Calculated properties

- ReFe2Si3 (Cmmm, No. 65): HSE12s calculated energy gap 0.00 eV
- BaSrCu2S2F2 (P4mm, No. 99): DD-r²SCANH calculated energy gap 3.22 eV
- Ni2InSn (Ama2), at 4 GPa: DFT-PBEsol calculated energy gap 0.00 eV
- PtMn (P4/mmm), +3% biaxial strain in the (100) plane: MS-PBEl calculated energy gap 0.00 eV [expt.: unstrained PtMn (P4/mmm): band gap 0 eV (metallic, no gap)]
- KTlO (C2/m, No. 12): evGW@r²SCAN calculated energy gap 2.44 eV
- selenium trioxide (R-3c, No. 167): DFT-PBEsol (remark: doubtful: two programs disagree under PBEsol) calculated energy gap 0.75 eV
- AuSbO2 (R-3m, No. 166), (0001)-plane biaxial strain: -2%: DFT (LDA) calculated energy gap 0.00 eV
- AgNaAl2Te4 (I-4, No. 82): SG4 calculated energy gap 1.47 eV
- Sc2RuAu (Fm-3m, No. 225), in the unit cell of Sc2RuPd: DFT-HSE06 calculated energy gap 0.00 eV
- Ba2Ni4In3Ga (P-4m2, No. 115), in the unit cell of Ba2Pt4In3Ga: DFT (LDA) calculated energy gap 0.00 eV
- Co2PdCu2 (C2/m, No. 12), up-up-down spin configuration: DFT (LDA) calculated energy gap 0.00 eV
- Ge2Si3 (Imma), +1% biaxial strain in the (010) plane: DFT-HSE06 calculated energy gap 0.99 eV
- niobium arsenide (I41md, No. 109): HSE03 calculated energy gap 0.00 eV [expt.: band gap 0 eV (metallic, no gap)]
- SrNiHgGa2 (P4/mmm): WC calculated energy gap 0.00 eV
- SrCuMnGe2 (C2, No. 5): vdW-DF2 (remark: not the ground state) calculated energy gap 0.00 eV
- Cs2PdO2 (Immm, No. 71), in the unit cell of Rb2PdO2: DFT-PBEsol calculated energy gap 0.91 eV
- Nb3GaN (Cmcm, No. 63), (001)-plane biaxial strain: -0.8%: DFT-HSE06 calculated energy gap 0.00 eV
- O3-lithium chromium oxide, FM ordering: DFT-r2SCAN calculated energy gap 2.17 eV
- Ir2Co2RhAl5 (C2/m): DFT-PBEsol calculated energy gap 0.00 eV
- Ti4InN2S (P-6m2), -1.2% biaxial strain in the (11-20) plane: DFT-HSE06 calculated energy gap 0.00 eV
- CdAl4As2P2S (Pm, No. 6), (001)-plane biaxial strain: +0.75%: HSEsol calculated energy gap 2.08 eV
- CdSn3Zn2O6 (Cmm2), on the lattice of MgSn3Zn2O6: r²SCAN+D3(BJ) calculated energy gap 0.00 eV
- NaP3O8 (C2/m, No. 12), -2% uniaxial strain parallel to [001]: GW (G₀W₀@HSE06) calculated energy gap 8.70 eV
- GaAl4BP6 (Cm, No. 8), +2% uniaxial strain parallel to [010]: GW (G₀W₀@PBEsol) calculated energy gap 1.76 eV